Calculated properties

DFT (PBE) predicts that Ga1 In1 O3 (R3c, #161) has a formation energy from the elements of -1.7 eV per atom.
rSCAN gives a two-dimensional structure of Sb2 Se3 (Pnma, #62) (thickness of 2 layers) a VBM depth below vacuum of 5.2 eV. Experimentally, Sb2 Se3 (orthorhombic, Pbnm setting, Pnma) has an ionisation energy of 5.13 eV ((100) face, XPS valence band edge and secondary electron cut-off).
DFT (PBEsol) gives the (11-20) surface of NaSbSeTe (R3m) (6.3 Å film) a VBM depth below vacuum of 4.6 eV.
DFT (PBE) gives the (11-20) surface of MoN (P63/mmc) (4.3 Å film) a workfunction of 4.0 eV. In experiments on MoN (phase not stated), the work function is 5.33 eV (capacitor top electrode material).
DFT (PBEsol) predicts that Al2 Cu1(001) surface (C2/m, #12) (18.0 Å thick film) (remark: doubtful: it includes the strain energy of another functional's geometry) has a specific surface energy of 0.9 J/m².
DFT (PBE) predicts that a neutral interstitial hydrogen atom (H(i)) in C2 Hf1 N3 Zr4 (Cm, #8) (relative to the pure elements, supercell of 30 atoms) has an E_f of 1.2 eV.
DFT (LDA) predicts that a neutral interstitial carbon atom (C(i)) in As1 Sb1 (R3m, #160) (supercell size: 32 atoms) has a DOS near EF (about ±0.4 eV) of 0.266 states/eV per atom.
HSE06+D3(BJ) predicts that the (110) surface of LaSO (Cmce) (5.4 Å film) has a theoretical band gap of 3.2 eV. Experiment gives LaSO (Cmce) an optical gap of 2.56 eV (the onset of absorption within the sulphur pairs, at an unstated temperature, by diffuse reflectance, on a powder).